## Tl3VSe4 in I-43m
GW (G0W0@PBE) results
calculated band gap Eg: 2.69 eV

## MgZnSe2 in P3m1, -0.5% biaxial strain in the (0001) plane
HSE06@PBE results
calculated minimum vertical band gap: 2.674 eV

## HfWN in P3m1, on the lattice of HfWC
GGA-PBEsol results
bulk resistivity at room temperature: 25.0 uOhm cm

## NaCl-type BaS, -1% biaxial strain in the (001) plane
GGA-PBEsol results
polycrystalline Poisson's ratio ν (Hill average): 0.270
longitudinal sound speed in the polycrystalline material: 4.388 km/s
transverse acoustic velocity vT in polycrystalline form: 2.462 km/s
elastic-constant Debye temperature TD: 258.7 K

## Rb4Br3F in Pm-3m
GGA-PBE results
conduction-band effective mass: 0.42 m₀

## TiTaB2 in P4/mmm, on the lattice of TiTaC2
RPBE results
D(E) averaged from about 0.2 eV below to about 0.2 eV above EF: 0.297 states/eV per atom
⟨vF⟩: 7.655 10⁵ m/s

## Al4As3P in P-43m
GGA-PBE results
remark: doubtful: it includes the strain energy of another functional's geometry
mixing energy relative to AlAs and AlP in the F-43m structure: 5.748 meV atom⁻¹

## YAuGe in P63mc
GGA-PBE results
volume per atom: 21.2 A^3/atom
experimental value: volume 20.52 Å³/atom (diffraction)

## breithauptite (NiSb)
GGA-PBEsol results
bulk resistivity at room temperature: 8.9 uOhm cm

## NbMo in Pm-3m
GGA-PBE results
polycrystalline Poisson's ratio ν (Hill average): 0.333
longitudinal sound speed in the polycrystalline material: 5.925 km/s
transverse acoustic velocity vT in polycrystalline form: 2.964 km/s
elastic-constant Debye temperature TD: 385.1 K
experimental value: Nb0.5Mo0.5 (alloy, bcc, Im-3m): Debye temperature 380 K (calorimetric)

## hexagonal CdS, +1% biaxial strain in the (0001) plane
PET-OMat-S (machine-learned potential) results
volume per atom: 26.5 A^3/atom
experimental value: unstrained CdS (P63mc): volume 25.12 Å³/atom (diffraction)

## B1 BaO, at 1.5 GPa
GGA-PBEsol results
remark: doubtful; without LO-TO splitting
highest phonon wavenumber at q = 0 (without LO–TO splitting): 91 1/cm
experimental value: BaO (Fm-3m) at ambient pressure: highest zone-centre phonon 146 cm⁻¹ (infrared TO mode)